Sr2P2S6 [R-3, No. 148]
functional: HSE06+D3
highest zone-centre vibrational wavenumber from HSE06, excluding the LO shift: 628 cm^-1
HSE06-calculated ratio of the strongest infrared line's strength to the summed strength of all lines: 56 %
maximum IR mode intensity calculated with HSE06: 739 km/mol per formula unit
total IR intensity per unit volume (HSE06): 11.41 km/mol per Å³
strongest IR-active phonon frequency from the HSE06 hybrid functional: 628 cm^-1

AgMg2GaSe4 [I-42m, No. 121]
functional: HSE06
highest zone-centre vibrational wavenumber from HSE06, excluding the LO shift: 279 cm^-1
maximum IR mode intensity calculated with HSE06: 695 km/mol per formula unit
total IR intensity per unit volume (HSE06): 8.73 km/mol per Å³
HSE06-calculated ratio of the strongest infrared line's strength to the summed strength of all lines: 39 %
strongest IR-active phonon frequency from the HSE06 hybrid functional: 277 cm^-1

rhombohedral La2NiMnO6
functional: HSE06
highest zone-centre vibrational wavenumber from HSE06, excluding the LO shift: 699 cm^-1
maximum IR mode intensity calculated with HSE06: 2539 km/mol per formula unit
total IR intensity per unit volume (HSE06): 84.58 km/mol per Å³
HSE06-calculated ratio of the strongest infrared line's strength to the summed strength of all lines: 26 %
strongest IR-active phonon frequency from the HSE06 hybrid functional: 429 cm^-1

Y3Mg2CrS8 [R-3m, No. 166]
functional: HSE06
highest zone-centre vibrational wavenumber from HSE06, excluding the LO shift: 371 cm^-1
maximum IR mode intensity calculated with HSE06: 2904 km/mol per formula unit
total IR intensity per unit volume (HSE06): 20.47 km/mol per Å³
HSE06-calculated ratio of the strongest infrared line's strength to the summed strength of all lines: 44 %
strongest IR-active phonon frequency from the HSE06 hybrid functional: 226 cm^-1

KAg2AsO4 [I-42m, No. 121]
functional: HSE06
highest zone-centre vibrational wavenumber from HSE06, excluding the LO shift: 801 cm^-1
maximum IR mode intensity calculated with HSE06: 1092 km/mol per formula unit
total IR intensity per unit volume (HSE06): 25.30 km/mol per Å³
HSE06-calculated ratio of the strongest infrared line's strength to the summed strength of all lines: 34 %
strongest IR-active phonon frequency from the HSE06 hybrid functional: 791 cm^-1

SnSiO3 [R-3]
functional: HSE06+D3
highest zone-centre vibrational wavenumber from HSE06, excluding the LO shift: 829 cm^-1
HSE06-calculated ratio of the strongest infrared line's strength to the summed strength of all lines: 46 %
maximum IR mode intensity calculated with HSE06: 2406 km/mol per formula unit
total IR intensity per unit volume (HSE06): 80.64 km/mol per Å³
strongest IR-active phonon frequency from the HSE06 hybrid functional: 603 cm^-1

Cu2CdSiSe4 [I-42m, No. 121]
functional: HSE06
highest zone-centre vibrational wavenumber from HSE06, excluding the LO shift: 424 cm^-1
dS/dΩ of the strongest Raman line within 150–450 cm⁻¹ (HSE06): 2057.1 10⁻⁹ per cm and steradian
sum of HSE06 scattering efficiencies of all Raman peaks from 150 to 450 cm⁻¹ excluding longitudinal optical phonons: 4937.2 10⁻⁹ per cm and steradian
area of the most intense Raman band in the 150–450 cm⁻¹ range as a percentage of the full-spectrum area (HSE06): 39 %

BiMn2O6 [P-31m, No. 162]
functional: HSE06
highest zone-centre vibrational wavenumber from HSE06, excluding the LO shift: 722 cm^-1
maximum IR mode intensity calculated with HSE06: 5036 km/mol per formula unit
total IR intensity per unit volume (HSE06): 113.92 km/mol per Å³
HSE06-calculated ratio of the strongest infrared line's strength to the summed strength of all lines: 45 %
strongest IR-active phonon frequency from the HSE06 hybrid functional: 479 cm^-1

Sr2CuF6 [Cmce, No. 64]
functional: HSE06
highest zone-centre vibrational wavenumber from HSE06, excluding the LO shift: 507 cm^-1
maximum IR mode intensity calculated with HSE06: 291 km/mol per formula unit
total IR intensity per unit volume (HSE06): 13.42 km/mol per Å³
HSE06-calculated ratio of the strongest infrared line's strength to the summed strength of all lines: 16 %

Cu2CoSiO5 [C2/m]
functional: HSE06
highest zone-centre vibrational wavenumber from HSE06, excluding the LO shift: 968 cm^-1
maximum IR mode intensity calculated with HSE06: 891 km/mol per formula unit
total IR intensity per unit volume (HSE06): 50.60 km/mol per Å³
HSE06-calculated ratio of the strongest infrared line's strength to the summed strength of all lines: 17 %

NiO [Fm-3m]
functional: HSE06
highest zone-centre vibrational wavenumber from HSE06, excluding the LO shift: 382 cm^-1
HSE06 Raman efficiency of the most intense line above 50 cm⁻¹: 0.0 10⁻⁹ per cm and steradian
sum of HSE06 scattering efficiencies of all Raman peaks above 50 cm⁻¹ excluding longitudinal optical phonons: 0.0 10⁻⁹ per cm and steradian
observed: highest zone-centre phonon = 399 cm⁻¹ (at room temperature, by infrared reflectivity, on a single crystal)

perovskite YRuO3
functional: HSE06
highest zone-centre vibrational wavenumber from HSE06, excluding the LO shift: 677 cm^-1
maximum IR mode intensity calculated with HSE06: 818 km/mol per formula unit
total IR intensity per unit volume (HSE06): 69.57 km/mol per Å³
HSE06-calculated ratio of the strongest infrared line's strength to the summed strength of all lines: 21 %
strongest IR-active phonon frequency from the HSE06 hybrid functional: 577 cm^-1

Cu2ZnSnTe3Se [Cm]
functional: HSE06
highest zone-centre vibrational wavenumber from HSE06, excluding the LO shift: 212 cm^-1
maximum IR mode intensity calculated with HSE06: 176 km/mol per formula unit
total IR intensity per unit volume (HSE06): 3.95 km/mol per Å³
HSE06-calculated ratio of the strongest infrared line's strength to the summed strength of all lines: 20 %

double perovskite Sr2MnMoO6 [P21/c, No. 14]
functional: HSE06
highest zone-centre vibrational wavenumber from HSE06, excluding the LO shift: 800 cm^-1
maximum IR mode intensity calculated with HSE06: 1465 km/mol per formula unit
total IR intensity per unit volume (HSE06): 97.27 km/mol per Å³
HSE06-calculated ratio of the strongest infrared line's strength to the summed strength of all lines: 12 %
strongest IR-active phonon frequency from the HSE06 hybrid functional: 570 cm^-1

AgMg2InS4 [Pmn21, No. 31]
functional: HSE06
highest zone-centre vibrational wavenumber from HSE06, excluding the LO shift: 359 cm^-1
maximum IR mode intensity calculated with HSE06: 509 km/mol per formula unit
total IR intensity per unit volume (HSE06): 13.56 km/mol per Å³
HSE06-calculated ratio of the strongest infrared line's strength to the summed strength of all lines: 20 %
strongest IR-active phonon frequency from the HSE06 hybrid functional: 331 cm^-1

As4S3 [Pnma, No. 62]
functional: HSE06+D3
highest zone-centre vibrational wavenumber from HSE06, excluding the LO shift: 393 cm^-1
HSE06 Raman efficiency of the most intense line above 50 cm⁻¹: 4575.1 10⁻⁹ per cm and steradian
integrated intensity of the strongest Raman mode normalized to the total spectral area, calculated with HSE06: 26 %
sum of HSE06 scattering efficiencies of all Raman peaks above 50 cm⁻¹ excluding longitudinal optical phonons: 17645.6 10⁻⁹ per cm and steradian
ω of the strongest Raman mode in HSE06: 286 cm^-1
observed: highest zone-centre phonon = 368 cm⁻¹ (Raman)